DFT results

formula; symmetry; system; experiment; method; remark; result
TiSiC2; Cm; -; -; SevenNet-0 (machine-learned potential); -; heat of formation -0.24 eV per atom
AgCr2InO8; I-4, no. 82; (001) plane strained biaxially by +1.6%, remaining dimensions unchanged; -; GGA-PBE; doubtful; calculated energy gap 0.41 eV
alpha-BeBr2; -; uniaxial strain ∥ [001]: -3%; -; PET-MAD-S 1.6+D3(BJ) (machine-learned potential); -; "elastic strain energy 4.132 meV/atom; σ (uniaxial, tension positive) -1.629 GPa"
Cs2I2Ni3P2; Fmm2, no. 42; at 1 GPa; -; GGA-PBEsol; -; "lattice parameter along the a axis 6.186 Å; b lattice parameter 14.27 Å; c 10.88 Å; density 5.237 g/cm3; average nearest-neighbour interatomic distance 2.574 Å; d_min(Cs–first shell) 3.555 Å"
ordered Hg0.25Zn0.75S0.75Se0.25; P3m1, no. 156; -; -; GGA-PBEsol; -; heat of formation -0.59 eV per atom
Co3Fe4Ni; Cmmm, no. 65; -; -; GGA-PBE; -; "electronic density of states near the Fermi level (within about 0.2 eV) 1.024 states/eV per atom; spin polarisation in the vicinity of the Fermi level -70.66 %; highest spin magnetic moment among all atomic sites 2.760 Bohr magnetons"
AuCoSi4; R-3m, no. 166; (10-10) plane strained biaxially by +1.6%, remaining dimensions unchanged; -; GGA-PBE; -; "average nearest-neighbour interatomic distance 2.375 Å; d_min(Co–first shell) 2.304 Å; longest center-to-vertex distance in the Co coordination polyhedron 2.397 Å"
CaO6PbZr2; Pmm2, no. 25; -; -; GGA-PBEsol; doubtful; electron effective mass m* 0.90 m_e
As2Cl2NbV; P2/m, no. 10; -; -; GGA-PBEsol; -; total magnetic moment per atom 0.00 μ_B/atom
ordered Mg0.75Zn0.25O; Cmmm, no. 65; uniaxial strain ∥ [010]: -1.6%; -; LAK; doubtful; harmonic average of the effective mass of holes over crystal directions 1.387 m_e
Sr2TiSnO6; C2/m; on the lattice of Sr2ZrSnO6; -; GGA-PBE; -; "average nearest-neighbour interatomic distance 2.156 Å; average Ti-site bond length (6 nearest neighbors) 2.024 Å"
CuNaS; P4/nmm, no. 129; -; -; GGA-PBEsol; -; lowest zone-centre optic mode frequency (negative when imaginary) 89.34 cm⁻¹
NaNbS2; P63/mmc, no. 194; -; -; GW (G0W0@PBEsol); -; calculated energy gap 0.96 eV
beta-SnTe; -; -; volume = 31.55 Å³/atom (diffraction); GGA-PBEsol; -; average volume per atom 30.9 A^3/atom
CoGe2Ni3Si2; Pm, no. 6; uniaxial strain ∥ [001]: +0.5%; -; r²SCAN; -; "lattice parameter along the a axis 5.274 Å; b lattice parameter 3.268 Å; c 5.792 Å; density 7.262 g/cm3; average nearest-neighbour interatomic distance 2.292 Å; d_min(Co–first shell) 2.238 Å"
Ga3AlN4; Pm; -3% biaxial strain in the (001) plane; Ga3AlN4 (alloy, P63mc): band gap = 3.95 eV (film, 106 nm, 300 K, spectroscopic ellipsometry); GW (G0W0@PBE); -; calculated minimum vertical band gap 3.704 eV
ordered NaTa0.5Nb0.5O3; R3, no. 146; -; -; HSE06@PBE; -; calculated energy gap 4.51 eV
AgIn2; Fm-3m, no. 225; -; -; r²SCAN; -; "density 7.733 g/cm3; average nearest-neighbour interatomic distance 2.866 Å; lattice parameter along the a axis 6.618 Å; average Ag-site bond length (8 nearest neighbors) 2.866 Å"
ordered Ga0.8Al0.2As; I-4, no. 82; -; Ga0.8Al0.2As (alloy, F-43m): band gap = 1.76 eV (film, low temperature, -400 mV bias, photocurrent onset); LDA; -; calculated minimum vertical band gap 0.477 eV
CHf2N2V; Imm2, no. 44; (010) plane strained biaxially by -4.5%, remaining dimensions unchanged; -; PET-OMAD-S (machine-learned potential); not the ground state; "elastic strain energy 103.3 meV/atom; average in-plane normal stress (+ tensile, − compressive) -38.97 GPa"
O2Si; Pccn, no. 56; (100)-plane biaxial strain: +3%; -; r²SCAN; doubtful; elastic strain energy 15.59 meV/atom
rhombohedral NaNbO3; R3c, no. 161; -; NaNbO3 (perovskite, Pbcm): band gap = 3.3 eV; LAK; -; calculated energy gap 3.28 eV
CuFeH6K2; P4/mmm, no. 123; -; -; AM05; -; average volume per atom 10.9 A^3/atom
ordered Ta0.25Nb0.75N; Pmm2, no. 25; -; -; MS2; -; electron effective mass m* 0.47 m_e